## LuCsSSe (space group R3m)
PET-OMAD-S (machine-learned potential) results
elastic stiffness coefficient c44: 23.31 GPa
Poisson's ratio νH in the Hill approximation: 0.281
speed of sound (longitudinal, polycrystalline): 3.355 km s⁻¹
isotropic aggregate VS: 1.852 km s⁻¹
elastic Debye temperature θD: 201.3 K

## BiSbSe2Te (space group Cm)
HSE06+D3(BJ) results
orientationally averaged effective hole mass (harmonic average): 0.197 m_e
mixing energy relative to Sb2Se2Te and Bi2Se2Te in the R3m structure: 2.014 meV atom⁻¹

## ordered AgGeSiAs2.5P0.5 (space group P1)
SevenNet-0 (machine-learned potential) results
remark: doubtful: it relaxed to a cell whose proportions differ from the given one's by over 8%
ΔEf: 0.0 eV atom⁻¹

## Sb2Se2Te (space group R3m), -1% [0001] uniaxial strain
PET-OMat-S+D3(BJ) (machine-learned potential) results
V/N: 28 A^3/atom
experiment: unstrained Sb2Se2Te (R3m): volume = 28.79 Å³/atom (diffraction)

## B4PAsSb2 (space group R3m)
optB88-vdW results
effective mass of electrons: 0.32 m_e

## Al4InN3As2 (space group I-4m2)
r²SCAN results
ΔEf: -0.8 eV atom⁻¹

## PbSi7C8 (space group R3m)
PET-OMat-S+D3(BJ) (machine-learned potential) results
minimum optical phonon frequency ω_min at the Γ point (imaginary modes negative): 55.47 1/cm
κl,avg (300 K): 116.9 W/(m K)
phonon thermal conductivity perpendicular to the c-axis at 300 K: 161.9 W/(m K)
c-axis lattice thermal conductivity at 300 K: 27.00 W/(m K)
κl,avg (300 K, no isotope scattering): 128.5 W/(m K)

## ordered Mg0.25Zn0.75S0.5Te0.5 (space group C2), +0.8% [100] uniaxial strain
PET-OMat-S (machine-learned potential) results
E(ε) − E(0): 0.253 meV atom⁻¹
uniaxial stress σ (positive in tension): 0.400 GPa

## ordered ZnSnS1.5Se0.5 (space group Cm)
r²SCAN results
remark: doubtful: it relaxed to a cell whose proportions differ from the given one's by over 8%
minimum optical phonon frequency ω_min at the Γ point (imaginary modes negative): 29.82 1/cm
direction-averaged optical dielectric constant: 5.966
zero-frequency electronic refractive index (directional average): 2.442

## NbSi3C4 (space group P3m1)
GGA-PBEsol results
V/N: 11 A^3/atom

## LaNiGe2Sn (space group I4mm)
r²SCAN results
V/N: 21 A^3/atom

## NbLiO2 (space group P6_3/mmc)
PET-OMAD-S (machine-learned potential) results
V/N: 9 A^3/atom
experiment: volume = 9.66 Å³/atom (diffraction)